Na2CdPb [Fm-3m] by r2SCAN -> formation energy -0.11 eV per atom
Cs2BiClF4 [P4/mmm], at: M by PBEsol, harmonic -> lowest optical phonon at Γ (negative if imaginary) by PBEsol -66 cm⁻¹, highest phonon at Γ without the LO shift by PBEsol 366 cm⁻¹, lowest phonon among the waves that double the cell (negative if imaginary) by PBEsol -66 cm⁻¹, most imaginary phonon (negative, or 0 if there is none) by PBEsol -66 cm⁻¹, top of the phonon spectrum by PBEsol 396 cm⁻¹, lowest phonon at M (negative if imaginary) by PBEsol -25 cm⁻¹
LiLuPb [F-43m] by r2SCAN -> shear modulus 35.4 GPa, Young's modulus 86 GPa
KAg3HfS4 [P-43m] by r2SCAN -> magnetic moment 0.00 μB per atom
Ba4Mn2Ti3As2O9 [I4mm] by r2SCAN+rVV10 -> volume 15.8 Å³ per atom
Cs2AlH3 [P63mc] by HSEsol -> computed least direct gap 2.15 eV, density 3.15 g/cm³, energy above competing phases 37 meV/atom
NiMnVO4 [Imma] by r2SCAN+U -> volume 10.8 Å³ per atom
NiCoMnF6 [P42nm] by r2SCAN+U -> volume 12.0 Å³ per atom
Li2Ti3Al5 [P4/mmm] by r2SCAN -> magnetic moment 0.00 μB per atom
Rb3Au2Cl [Cmcm] by HSE06 -> computed least direct gap 1.67 eV
BaZn2Al2 [I4/mmm] by r2SCAN -> volume 22.2 Å³ per atom
Bi2PdO4 [P4/ncc] by r2SCAN+rVV10 -> volume 15.5 Å³ per atom; vs measured: volume 15.68 Å³/atom (diffraction)